## Ga3AlP2SbAs (P1)
PET-OMat-S (machine-learned potential) results
bulk modulus K: 62 GPa

## AgCuIn2Te4 (I-42m)
PET-OMat-S (machine-learned potential) results
bulk modulus K: 40 GPa

## Ca2SnTe3 (Immm)
LDA results
bulk modulus K: 46 GPa

## InGaAl2P2SbAs (Cm)
PET-OMat-S+D3(BJ) (machine-learned potential) results
bulk modulus K: 64 GPa

## CaSnSe2 (P4/mmm)
r²SCAN results
bulk modulus K: 53 GPa

## SrIn2P2 (C2/m)
PBEsol results
bulk modulus K: 56 GPa

## Ba2CaRuO6 (Fm-3m)
PBEsol results
remark: not the ground state
bulk modulus K: 122 GPa

## Ba3Mg3Au6ZnCd2 (C2)
SevenNet-l3i5 (machine-learned potential) results
bulk modulus K: 43 GPa

## ZrAu4 (I4/mmm)
PET-OMAD-S (machine-learned potential) results
bulk modulus K: 154 GPa

## Pd2CuAl3 (P-3m1)
PBEsol results
bulk modulus K: 159 GPa

## Ta8PdPt (P-1)
PBEsol results
bulk modulus K: 221 GPa

## MnRuBi3P (Pm)
MACE-MPA-0 (machine-learned potential) results
remark: not the ground state
bulk modulus K: 57 GPa

## RbBrF (I4/mmm)
LDA results
bulk modulus K: 31 GPa

## PtAu3In2 (C2/m)
PBEsol results
bulk modulus K: 121 GPa

## Ta6Nb (C2/m)
SevenNet-l3i5 (machine-learned potential) results
bulk modulus K: 194 GPa

## FePd2Zn (P4/mmm)
SevenNet-l3i5 (machine-learned potential) results
bulk modulus K: 138 GPa

## TiTaNb3 (C2/m)
PBEsol results
bulk modulus K: 172 GPa

## SrNiZnGe2 (F222)
r²SCAN results
bulk modulus K: 79 GPa

## ordered Cd0.8Hg0.2Te (Cm)
PBEsol results
bulk modulus K: 41 GPa

## Cs2Po5 (C2/m)
PBEsol results
bulk modulus K: 20 GPa

## NbC (Amm2)
PBEsol results
remark: doubtful: it relaxed to a cell whose proportions differ from the given one's by over 8%
bulk modulus K: 288 GPa
experiment: NbC (Fm-3m): bulk modulus 281 GPa (powder, synchrotron X-ray diffraction in a diamond anvil cell to 38 GPa)

## PbCd2HgSe4 (I-42m)
r²SCAN results
bulk modulus K: 46 GPa

## BaMn2Al9 (P6/mmm)
PBEsol results
bulk modulus K: 75 GPa

## Pd3AuP8 (R-3)
PET-OMAD-S (machine-learned potential) results
bulk modulus K: 144 GPa